| crystal | symmetry | system | observed | method | remark | result |
|---|---|---|---|---|---|---|
| B-on-Si substitution at the tetragonal-MoSi₂(110)/3C-SiC(111) coincidence interface, Si-terminated on the SiC side | - | solute replacing the most open Si atom, one per 0.71 nm², 4:9 surface-cell coincidence, 0.1° rotation, strain on SiC -2% and -2.3% | - | DFT (r2SCAN) | not checked against measurements; an idealized interface, with no sites tried inside the SiC; the solute relaxes over 1 Å off that site | E_seg relative to a substitutional site in bulk MoSi₂ (negative if bound) 0.22 eV |
| the reaction NH3* → NH2* + H* on Ru(0001) precovered with 3.9 C2H5 per nm² | - | 1.02 nm² cell | - | harmonic transition-state theory on optB88-vdW//rev-vdW-DF2 | the same calculation in rev-vdW-DF2 missed its lab check on clean surfaces' barriers | 200 °C forward rate constant, log10(k/s⁻¹) 2.3; 300 °C forward rate constant, log10(k/s⁻¹) 4.2; 400 °C forward rate constant, log10(k/s⁻¹) 5.5; log10(k_rev/s⁻¹) at 300 °C, per site at unit coverages 2.0; log10(reaction probability per collision from the gas) at 300 °C, site blocking by the layer ignored -5.3 |
| bixbyite indium(III) oxide | Ia3̄ | C_O–F_O complex, charge +1, C1 symmetry, atom: the defect's F, with 4 In as neighbours | - | DFT (r2SCAN) | - | on-site IFC along the stiffest principal axis (rest of the lattice fixed) 11.1 eV/Å²; on-site IFC (intermediate axis, other atoms fixed) 3.58 eV/Å²; minimum principal value of the onsite force-constant tensor Φii (all other atoms clamped) 2.99 eV/Å² |
| amorphous InGaZnO₄ with a surface OH density of 6.9 nm⁻² | - | band of the Ga-O stretch of OH bonded to Ga and Hf (mixed with the Hf-O stretch of OH bonded to Ga and Hf; one mode per cell) at the reacting site after the step O-HfCl3* + H2O → O-HfCl2(OH)* + HCl (earlier: HfCl4 binds at O-H and loses Cl as HCl), lateral cell size 1.2 nm² | - | rev-vdW-DF2 | not checked against measurements; one small patch, and a learned potential made the glass; other bonds also changed, which the equation doesn't show; the product may have lower forms; less sure, as it couples to atoms that were held | IR intensity per cell with the field normal to the surface 0.2 km/mol |
| trimethylsilylated α-cristobalite SiO₂(101) (2.4 OSiMe3/nm², 2.4 OH/nm²) | - | C atom (in a molecule with no bond to the surface; bonded to H and 2 N; C-N 1.32 to 1.35 Å) of intact adsorbed 1,2,4-triazole, coverage = 0.61/nm2 | - | r2SCAN on r2SCAN+rVV10 geometries | one of several forms of this termination | ground-state partial charge on C from Bader analysis 1.07 e; C Bader charge (core-hole state, incl. hole charge) -0.19 e; adsorbate's uptake of Bader electrons in response to core ionisation (overstates the charge transfer) 0.10 |
| vacancy on the Ga site near the interface of Si₃N₄ on both polar surfaces of Al₀.₂₅Ga₀.₇₅N | - | d = 0.7 Å from interface 1 on the Al₀.₂₅Ga₀.₇₅N side, metal-polar Al₀.₂₅Ga₀.₇₅N (0001) contacting Si₃N₄, 4×N coordination | - | HISS | one site in one model; shallow levels aren't counted; includes a wider rearrangement of the stack | stable charge state at the VBM of Al₀.₂₅Ga₀.₇₅N 4 e; favored charge state under n-type-limit conditions, EF = EC of Al₀.₂₅Ga₀.₇₅N -3 e |
| cation-codoped polar orthorhombic ZrO₂ containing Mg (3.12% of cation sites) and W (3.12% of cation sites) | - | stress-free, single Zr₃₀MgWO₆₄ special quasirandom structure, collective polarization reversal through the Pbcm intermediate with oxygen crossing the cation planes | - | DFT (LDA) | the same calculation in r2SCAN+rVV10 missed its lab check; real films switch at far lower fields | ideal coercive field from the steepest point of the switching energy profile, forward 14.5 MV/cm; homogeneous-switching coercive field from the path's steepest slope, backward 14.5 MV/cm |
| interstitial oxygen close to the interface of o-Hf₀.₅Zr₀.₅O₂(100) with amorphous SiO₂ | - | 1.6 Å into the orthorhombic Hf0.5Zr0.5O2 from interface 2, bonded to 2 Hf + 1 O + 1 Zr at charge +2, bonded to 1 Hf + 2 Zr at charge -2, Fermi level at the VBM of orthorhombic Hf0.5Zr0.5O2, against O2 molecules | - | hybrid DFT (HSE06) | one site in one model; its depth differs with its charge; not checked against measurements | formation energy, charge state +2 -0.76 eV |
| baddeleyite-type hafnia | - | La_Hf–Fᵢ complex, charge -2, atom: O with 2 Hf at 2.00 to 2.09 Å, 1 La at 2.35 Å, 1 F at 2.38 Å and 1 O at 2.39 Å, 2.3 Å from the defect | - | HSE06 ΔSCF on r2SCAN geometries | such values missed their lab check | ΔEB(O 1s) relative to the same site in the perfect lattice -1.14 eV; ΔEB(O 1s) relative to the perfect-crystal O site average -1.40 eV |
| surface reaction CH₃CH₂OH_ads → CH₃CHOH_ads + H_ads on Rh(111) with 9.9 × 10¹⁴ cm⁻² of preadsorbed F | - | simulation cell of 1.01 nm² in the surface plane | - | harmonic transition-state theory on rev-vdW-DF2 | this method missed its lab check on clean surfaces' barriers; includes a transfer of charge that depends on the cell, and is probably overstated | log10(k_rev/s⁻¹) at 300 °C, per site at unit coverages 0.7 |
| amorphous In-Ga-O with In:Ga = 1:2 | - | O atom (bonded to 2 In and 1 Ga; 2.94 Å from the defect) at an O vacancy holding one H (charge -1; as H on metal; the missing O was bonded to 2 In and 1 Ga; nearest metals Ga at 1.6 Å, In at 2.4 Å, In at 2.5 Å, Ga at 3.2 Å and Ga at 3.4 Å) | - | DFT (r2SCAN) | not checked against measurements; a learned potential made the glass; metals trap two of the electrons, and in HSE06 such forms are almost never as stable as charge +1; includes a lasting rearrangement of the glass; without the cell's charged background, about 0.2 eV higher per unit of positive charge; with the core hole its sign may differ | initial-state ΔBE(O 1s) vs. the O mean in the defect-free film -0.10 eV; initial-state contribution to the O 1s binding energy shift, referenced to the same atom with no defect present 0.17 eV |
| ScF₃(100) (5-fold-coordinated site) | - | ligand transfer F* + AlCl(CH3)2 → CH3* + AlFCl(CH3), which hands CH3 to a top Sc atom (originally bonded to 5 F; already with 1 CH3 in place of as many F), lateral cell area of 1.62 nm² | - | HSE06-D3(BJ)//r2SCAN+rVV10 | r2SCAN+rVV10 missed its lab check on barriers; a higher saddle may lie on the way; a lower path may exist; other bonds change too | forward activation barrier starting from the adsorbed reactant 2.02 eV; ΔETS (relative to the separated reactants) -0.22 eV; ETS − E_products(ads) 0.24 eV |
| amorphous InGaZnO_x (In/Ga/Zn molar ratio 2/1/3) | - | O atom (bonded to 1 In and 3 Zn; 1.58 Å from the defect) at an O vacancy with one H 3.7 Å away (charge +1; as H on metal; the missing O was bonded to 3 In and 2 Zn; the metals nearest to the vacant site are Zn at 2.2 Å, In at 2.2 Å, In at 2.3 Å, In at 2.5 Å and Zn at 2.5 Å) | - | DFT (r2SCAN) | such values missed their lab check; a learned potential made the glass | ¹⁷O C_Q -3.22 MHz; asymmetry ηQ of the quadrupole coupling tensor 0.59 |
| ordered In₀.₁₂₅Al₀.₈₇₅N | Cm | Li_Al defect, ordered compound, not a random alloy, Wyckoff site 2a, 4 × N at d_avg = 1.91 Å | - | DD-RSH-CAM | a lower state may be missing; a further charge may be stable | highest stable charge q 4 e; q_min (lowest stable charge state) -2 e |
| shorted Zn₀.₆₇Mg₀.₃₃O thin-film capacitor (wurtzite structure, (0001) orientation) with TiB₂(0001) electrodes terminated by boron | - | t = 8 cation layers, ordered zigzag chains of minority cations, TiB₂ (AlB₂ type) strained to film, monodomain, abrupt interfaces | - | RPBE on r2SCAN+rVV10 geometries | the same calculation in HSE06 missed its lab check; the electrode is strained by up to 7.3%; an electrode reconstructed; carriers spilled into the film in r2SCAN+rVV10, so barriers and fields reflect a pinned band edge, not the interface | Φn (P pointing away from the interface) -1.12 eV; electron injection barrier at the electrode to which the polarization points 1.11 eV; hole Schottky barrier height with polarization pointing away from the interface 2.92 eV; hole Schottky barrier height with polarization pointing toward the interface 0.69 eV |
| single Sn adatom on the adsorbate-free W-terminated WC(0001) face | - | - | - | transition-state theory on r2SCAN+rVV10 | this method missed its lab check on barriers | rate constant k_hop(25 °C) per path, easiest direction 1.1e+09 s⁻¹; rate constant k_hop(100 °C) per path, easiest direction 4.4e+09 s⁻¹; rate constant k_hop(250 °C) per path, easiest direction 2.2e+10 s⁻¹; rate constant k_hop(400 °C) per path, easiest direction 5.3e+10 s⁻¹ |
| carbon-doped oxide (SiCOH) with one CH3 for every three Si (amorphous Si₃₀C₁₀O₅₅H₃₀ model) | - | reaction Si-O + CH3OH → Si-OCH3 + H-O of one molecule with one Si-O bond, cleavage of one 1.63 Å bond chosen for a low-lying product, between an attacked Si bonded to 3 O and 1 C and a leaving O bridging 2 Si at an angle of 151° | - | r2SCAN+rVV10 | the glass is a bond-switching model | zero-point correction ΔE_ZPE for the intact molecule adjacent to the bond before reaction (vs. isolated molecule and pristine glass) 0.09 eV; zero-point vibrational energy (ZPVE) correction to the saddle-point energy relative to the free molecule and the gas-free glass -0.01 eV; ZPE-corrected minus uncorrected reaction energy (both measured from the free gas and the empty glass) 0.05 eV |
| amorphous InGaZnO_x (In/Ga/Zn molar ratio 4/2/3) | - | O atom (of those within 4 Å) whose 1s level changes most at interstitial H (charge -1) | - | LAK ΔSCF on r2SCAN geometries | not checked against measurements; a learned potential made the glass; some sites include a lasting rearrangement of the glass; most sites probably have a lower form | intersite spread in the chemical shift of the O 1s photoelectron binding energy (1σ, 24 sites) 0.45 eV |
| Li2Sn5 | P4/mbm | - | a = 10.274, c = 3.125 Å (diffraction) | DFT (r2SCAN) | - | a-axis lattice constant 10.289 Å; c 3.107 Å |
| oxygen vacancy near the a-SiO₂/β-Ga₂O₃(2̄01) interface | - | 1.0 Å into the β-Ga2O3 from interface 1, at a site bonded to 3 Ga, Fermi level at the VBM of β-Ga2O3, against O2 molecules | - | HISS | one site in one model; not checked against measurements | formation energy, charge state +2 -1.59 eV; formation energy, charge state +1 1.70 eV; formation energy, charge state 0 4.66 eV |
| amorphous In-Zn oxide (In:Zn = 2:1) | - | metal atom (of those within 4 Å) whose 1s level changes most at interstitial H (charge +1) | - | HSE06 ΔSCF on r2SCAN geometries | not checked against measurements; a learned potential made the glass; without the cell's charged background, about 0.2 eV higher per unit of positive charge; some sites include a lasting rearrangement of the glass | ΔEB(In 3d) relative to the In average in the defect-free film (mean of 18 sites where the atom is In) 0.11 eV; lowest In 3d binding energy shift among 18 In sites with respect to the In average in the defect-free film -0.24 eV; In 3d core-level shift (CLS) from the mean In 3d BE of the defect-free film, maximum across the 18 sites that are In 0.63 eV; avg. ΔBE(In 3d) (11 sites bonded to 5 O, vs. mean In BE of the defect-free film) 0.18 eV; avg. ΔBE(In 3d) (6 sites bonded to 6 O, vs. mean In BE of the defect-free film) -0.01 eV |
| an O vacancy with added 2 H near the interface of HfO2 on GaN(0001) | - | 0.8 Å into the amorphous HfO2 from interface 1, the Ga face, (0001), of GaN against HfO2 | - | HISS | one site in one model; shallow levels aren't counted; the passivant doesn't stay bonded at the defect; includes a wider rearrangement of the stack | stable charge state at the VBM of GaN 4 e; favored charge state under n-type-limit conditions, EF = EC of GaN 0.00 e |
| substitutional CH on the Se site in freestanding single-layer 1T-SnSe₂ | - | - | - | hybrid DFT (HSE06) | such sites, shapes and spins missed their lab check | net magnetic moment from spin at q = +2 1 μ_B; net magnetic moment from spin at q = +1 0.0 μ_B; net magnetic moment from spin at q = 0 1 μ_B; net magnetic moment from spin at q = -1 0.0 μ_B |
| tantalum diboride | P6/mmm | vacancy-mediated migration of Re, substitutional on the Ta site, paired with V_Ta | - | PBEsol on r2SCAN geometries | not checked against measurements | solute–vacancy binding energy (positive = attractive) 0.10 eV |